How well do first-principles methods describe DyCoSi (Pnma)?

Volume: calculated: PET-OMat-S (machine-learned potential) 16.59 Å³/atom; SevenNet-l3i5 (machine-learned potential) 16.61 Å³/atom; PBE 16.42 Å³/atom; r2SCAN 16.51 Å³/atom | lab: 16.86 Å³/atom (diffraction)